| compound | symmetry | case | theory | remark | result | measured |
|---|---|---|---|---|---|---|
| Cd2NF | R-3m | - | WC | - | volume 14.3 Å³/atom | - |
| NiPt3Ge2Si2 | Pm | -3% biaxial strain in the (001) plane | PBEsol | - | density of states within about 0.2 eV of the Fermi energy 0.308 states/eV per atom; E(ε) − E(0) 24.44 meV atom⁻¹; half-trace of the in-plane stress tensor (compression negative) -8.640 GPa | - |
| ZnHgCdS3 | P3m1 | -1% biaxial strain in the (0001) plane | Stillinger-Weber (force field) | without LO-TO splitting | highest optical phonon frequency at Γ 449 cm^-1 | - |
| ZnCdLi2P2 | R3m | -2% biaxial strain in the (0001) plane | PBE | - | calculated minimum vertical band gap 1.084 eV | - |
| PtNbSi2 | Pmmm | - | PBE | - | calculated energy gap 0.00 eV | - |
| L10 NiPt | P4/mmm | - | PBE | - | net magnetization 0.49 Bohr magnetons per atom | Ni0.5Pt0.5 (alloy, Fm-3m): saturation moment per atom = 0.22 μB (average moment per atom) |
| SiSn | P3m1 | - | PBEsol | - | volume 26.8 Å³/atom | - |
| V2O5 | I4/mmm | at 5 GPa | r2SCAN | - | density of states within about 0.2 eV of the Fermi energy 0.233 states/eV per atom | - |